Crystal; Symmetry; lab value; Method; Cell volume per atom [A^3/atom]
Ti2TaP; Cmcm; -; N12; 14.9
Fe5Si3; Cmmm; Fe5Si3 (P63/mcm): volume = 11.58 Å³/atom (diffraction); GGA-PBEsol; 10.3